Simulation summary

Q: What does GGA-PBEsol give for Br5ClRb2Zr [I4mm]?
A: The calculated band gap is 2.6 eV.

Q: What does r²SCAN give for Al4Co3Ru [P4/mmm]?
A: The volume is 12 A^3/atom.

Task: estimate the GGA-PBEsol result for Ti2CO [R3m].
Answer: bulk resistivity at room temperature 30 μΩ-cm

Q: What does r²SCAN give for Cl6CsSnY [P312] (-2.25% biaxial strain parallel to (0001))?
A: The lattice parameter a is 7.079 angstrom, the c-axis length is 7.806 angstrom, the density ρ is 2.712 g cm⁻³, the mean distance to the closest neighbouring atom is 2.759 angstrom, the minimum distance from Cl to its nearest neighbors is 2.643 angstrom and the longest Cl bond length in the first coordination shell is 2.827 angstrom.

Q: What does LDA give for Pb3HgSeTe3 [Amm2]?
A: The volume is 31 A^3/atom.

Q: What does HISS give for Rh2Ta [Cmcm]?
A: The calculated band gap is 0.0 eV.

Task: estimate the r²SCAN+rVV10 result for BaO12SrTa4 [P2/m] (remark: doubtful: it includes the strain energy of another functional's geometry).
Answer: ΔE_f -3.3 eV atom⁻¹

Q: What does r²SCAN give for MgCd3TeS2Se [Pm]?
A: The volume is 28 A^3/atom.

Task: estimate the PET-OMat-S (machine-learned potential) result for GaAl4P4Bi [R3m] (remark: without LO-TO splitting).
Answer: top zone-centre optical mode 441 cm^-1

Q: What does LDA give for Ba2CuNRu [P4/mmm]?
A: The calculated band gap is 0.0 eV.

Task: estimate the r²SCAN result for WC-type zirconium monosulfide [P-6m2] (-2% biaxial strain parallel to (10-10)).
Answer: mean density of states in a window of roughly ±0.2 eV centred on E_F 0.085 states/eV per atom, E_strained − E_unstrained 12.99 meV atom⁻¹ and mean biaxial stress (tension positive) -5.969 GPa

Task: estimate the PBEsol+D3 result for As4OSSe4 [Cm] (remark: doubtful: it includes the strain energy of another functional's geometry).
Answer: As2SSe2–As2OSe2 mixing energy (C2/m endmembers as reference) 24.27 meV atom⁻¹

Q: What does r²SCAN give for AlReSi [P4/nmm]?
A: The ΔE_f is -0.5 eV atom⁻¹.

Task: estimate the GGA-PBEsol result for K3SSc3Se2Te3 [Cm] (-0.8% strain applied along the [100] axis).
Answer: E_strained − E_unstrained 0.332 meV atom⁻¹ and applied uniaxial stress (σ > 0 for tension) -0.482 GPa

Q: What does GGA-PBEsol give for LiGaS2 [I-42d]?
A: The elastic constant C33 is 64.49 GPa, the elastic constant C44 is 33.81 GPa, the largest normal-mode wavenumber at the simulation cell's Brillouin-zone center is 380.5 cm^-1, the Hill-averaged Poisson ratio is 0.301, the polycrystalline longitudinal elastic wave velocity v_l is 5.055 km s⁻¹ and the polycrystalline transverse sound velocity is 2.699 km s⁻¹.

Q: What does HSE06+D3(BJ) give for HS2Ta [R3m]?
A: The calculated band gap is 2.7 eV.

Task: estimate the GGA-PBEsol result for BaCaW2S8 [I-4] (remark: doubtful: the cell and its end members may not have kept one structure).
Answer: BaWS4–CaWS4 mixing energy (I41/a endmembers as reference) 12.38 meV atom⁻¹

Q: What does r²SCAN+rVV10 give for NiSnF6 [R-3]?
A: The calculated band gap is 3.1 eV.

Task: estimate the GGA-PBEsol result for N5Nb4 [I4/m] (-1.6% biaxial strain parallel to (001)).
Answer: calculated band gap 0.0 eV

Task: estimate the r²SCAN+D3(BJ) result for AsBi7S12 [Pm].
Answer: electron effective mass m* 0.66 m₀

Q: What does r²SCAN give for Ba4SrO5 [I4/m] (+1.12% shear strain between [110] and [001])?
A: The ε_s is 51.

Q: What does r²SCAN give for In3Pd2 [P-3m1] (-1.6% biaxial strain parallel to (0001)) (remark: doubtful: the k-mesh, or the interpolation on it, may be too coarse; without LO-TO splitting)?
A: The top zone-centre optical mode is 184 cm^-1.

Task: estimate the GGA-PBEsol result for AuKPRb [Ama2] (remark: without LO-TO splitting).
Answer: top zone-centre optical mode 315 cm^-1

Q: What does r²SCAN give for C4La4OS3 [Cm]?
A: The volume is 22 A^3/atom.

Task: estimate the HSE06+BSE result for Cl4LiY [C2/m].
Answer: E_b (lowest direct exciton) 1.226 eV and refractive index at λ = 589 nm from the Bethe–Salpeter equation 1.882

Q: What does BEEF-vdW give for Au2Br4CsRb5 [C2/m] (-1% biaxial strain parallel to (001))?
A: The volume is 47 A^3/atom.

Task: estimate the HSE result for CsNbO4Rb2 [I-42m] (remark: without LO-TO splitting).
Answer: top zone-centre optical mode 827 cm^-1

Task: estimate the LDA result for Sn4HfS4Se6 [P3m1] (remark: doubtful: it includes the strain energy of another functional's geometry).
Answer: ΔE_f -0.6 eV atom⁻¹

Task: estimate the HSE result for Al6NiPtRh4 [I4/mmm].
Answer: volume 13 A^3/atom

Measurements on MoP (P-6m2) find a volume of 14.35 Å³/atom (diffraction).
Q: What does OFR2 give for molybdenum monophosphide [P-6m2]?
A: The volume is 14 A^3/atom.

Q: What does r²SCAN give for B6ScW2 [P6/mmm]?
A: The ΔE_f is -0.5 eV atom⁻¹.

Q: What does r²SCAN+SOC give for BrHfI5K2 [I4mm]?
A: The ΔE_f is -1.6 eV atom⁻¹.